{"formula": "triclinic Na7LiB4O10", "sg": "#1", "case": "(001) in-plane biaxial strain of +1%", "xc": "DFT (PBE)", "CBM effective mass [m₀]": 0.54}
{"formula": "hexagonal Ti2Cr2AlN3", "sg": "#186", "xc": "MACE-MPA-0 (machine-learned potential)", "bulk elastic modulus [GPa]": 191}
{"formula": "monoclinic Ga2AlSbAs2", "sg": "#8", "case": "(001) in-plane biaxial strain of +2%", "xc": "DFT-LDA", "CBM effective mass [m₀]": 0.04}
{"formula": "orthorhombic CsPbClI2", "sg": "#47", "xc": "DFT (PBE)", "calculated minimum direct energy gap [eV]": 2.415}
{"formula": "trigonal WMo3S3Se5", "sg": "#156", "case": "sheared by +4.5% between the [0001] and [1-100] axes", "xc": "PET-MAD-S 1.6+D3(BJ) (machine-learned potential)", "strain energy Es [meV per atom]": -0.549, "shear stress τ [GPa]": -0.309}
{"formula": "rhombohedral Mg6As3Bi", "sg": "#166", "case": "+1.5% (0001) biaxial strain, out-of-plane dimension fixed", "xc": "DFT (PBEsol)", "DOS within ~0.2 eV of EF [states/eV per atom]": 0.173, "strain energy Es [meV per atom]": 4.024, "mean in-plane stress σ∥ (positive = tensile) [GPa]": 1.658}
{"formula": "tetragonal Li4SrSe2Br2", "sg": "#123", "case": "under uniaxial strain of +0.75% in the [110] direction", "xc": "PW91", "CBM effective mass [m₀]": 0.62}
{"formula": "BiSbS3", "case": "nanosheet, +1.5% in-plane biaxial strain", "xc": "DFT (PBE)", "average nearest-neighbor distance [Å]": 2.771, "thickness d from the bottommost to the topmost atom [Å]": 6.474, "shortest Sb–X distance (X in the first shell) [Å]": 2.707, "longest Sb–X distance (X = first-shell neighbor) [Å]": 2.940}
{"formula": "rhombohedral Sb2Se2Te", "sg": "#166", "case": "(0001) in-plane biaxial strain of +3%", "xc": "GW (G₀W₀@PBE)", "calculated bandgap energy [eV]": 0.25}
{"formula": "monoclinic CoNi3Cu2Sn2", "sg": "#6", "xc": "DFT (PBEsol)", "a-axis length [Å]": 4.607, "b-axis lattice constant [Å]": 4.222, "lattice constant c [Å]": 5.248, "ρ_calc [g/cc]": 9.752, "average nearest-neighbor distance [Å]": 2.551, "conventional unit-cell parameter β [degrees]": 90.39}
{"formula": "orthorhombic As2FeAlO6", "sg": "#25", "xc": "r2SCAN+rVV10", "highest spin moment of any atom [μ_B]": 3.989}
{"formula": "trigonal ordered HgSe0.5Te0.5", "sg": "#156", "xc": "PBE+rVV10L", "V/N [Å³/atom]": 33.1}
{"formula": "cubic TiSiO4 (titanium orthosilicate)", "sg": "#216", "xc": "SevenNet-l3i5 (machine-learned potential)", "lowest q = 0 optical phonon frequency ν_opt (minus sign if imaginary) [cm^-1]": 30.25}
{"formula": "trigonal Pt2Al3", "sg": "#164", "case": "(0001) in-plane biaxial strain of -2.4%", "xc": "MEAM (force field)", "strain energy Es [meV per atom]": 20.01, "mean in-plane stress σ∥ (positive = tensile) [GPa]": -8.435}
{"formula": "Nb2AsP", "sg": "Imm2", "case": "+0.75% uniaxial strain along [001]", "xc": "RPBE", "remark": "doubtful", "DOS within ~0.2 eV of EF [states/eV per atom]": 0.176}
{"formula": "cubic CsKMnF6", "sg": "#216", "xc": "DFT (PBEsol)", "remark": "doubtful", "CBM effective mass [m₀]": 8.62}
{"formula": "AgCl (silver(I) chloride)", "case": "nanosheet", "xc": "HSE06 hybrid DFT", "calculated bandgap energy [eV]": 3.27}
{"formula": "SnF4", "sg": "I4/mmm", "case": "+0.8% biaxial strain in the (001) plane", "xc": "rev-vdW-DF2", "CBM effective mass [m₀]": 0.59}
{"formula": "rhombohedral In2GaAlO6", "sg": "#146", "case": "at 4 GPa", "xc": "DFT (PBEsol)", "ΔV/V0 [%]": -1.968}
{"formula": "WReS2Se2", "case": "sheet", "xc": "PBEsol+SOC", "DOS within ~0.2 eV of EF [states/eV per atom]": 0.442}
{"formula": "orthorhombic NiCu", "sg": "#65", "xc": "DFT-LDA", "V/N [Å³/atom]": 10.5}
{"formula": "zinc-blende SiGe", "sg": "F-43m", "case": "-1.2% biaxial strain in the (110) plane", "xc": "GW (G₀W₀@PBE)", "calculated bandgap energy [eV]": 0.90, "measured": "Si0.5Ge0.5 (alloy, amorphous): optical gap = 1.43 eV (film, hydrogenated a-Si,Ge:H, about 50 at.% Ge, magnetron sputtered, Tauc plot)"}
{"formula": "trigonal ordered In0.75Ga0.25N", "sg": "#156", "case": "(0001) in-plane biaxial strain of +0.5%", "xc": "GFN1-xTB (tight binding)", "V/N [Å³/atom]": 16.2}
{"formula": "orthorhombic Ge3Pb5O8", "sg": "#44", "xc": "DFT (PBE)", "reciprocal of the direction-averaged inverse hole effective mass [m₀]": 2.029}
{"formula": "trigonal AgInSSe", "sg": "#156", "xc": "DFT-LDA", "calculated bandgap energy [eV]": 0.00}
{"formula": "LuGa2AlO6", "sg": "Cm", "case": "at 3 GPa", "xc": "RPBE", "V/N [Å³/atom]": 12.3}
{"formula": "PbLaFeTiO6", "sg": "F-43m", "xc": "DFT (PBEsol)", "remark": "doubtful", "V/N [Å³/atom]": 11.3}
{"formula": "awaruite (Ni3Fe)", "xc": "r2SCAN+rVV10", "magnetic moment per atom [μB/atom]": 1.30, "measured": "saturation moment per atom = 1.183 μB (magnetic induction)"}
{"formula": "tetragonal PbSiGe2", "sg": "#115", "case": "+2.4% strain along [100], no Poisson relaxation", "xc": "DFT (PBEsol)", "strain energy Es [meV per atom]": 4.156, "uniaxial stress (tension positive) [GPa]": 2.107}
{"formula": "SnGe2WO8", "sg": "Cmm2", "xc": "PET-MAD-S 1.6 (machine-learned potential)", "modulus of rigidity (Hill average) [GPa]": 113.2, "Young's modulus E in the Hill approximation [GPa]": 284.8}
{"formula": "rhombohedral Co3CuBi8", "sg": "#148", "xc": "DFT (PBE)", "a-axis length [Å]": 9.519, "lattice constant c [Å]": 11.00}
{"formula": "tetragonal SrPbHfTiO6", "sg": "#82", "case": "(100) in-plane biaxial strain of -1%", "xc": "DFT (PBEsol)", "lattice constant c [Å]": 7.981, "ρ_calc [g/cc]": 8.147, "average nearest-neighbor distance [Å]": 2.088, "shortest O–X distance (X in the first shell) [Å]": 1.938, "longest O–X distance (X = first-shell neighbor) [Å]": 2.062, "out-of-plane strain normal to (100) [%]": 0.843}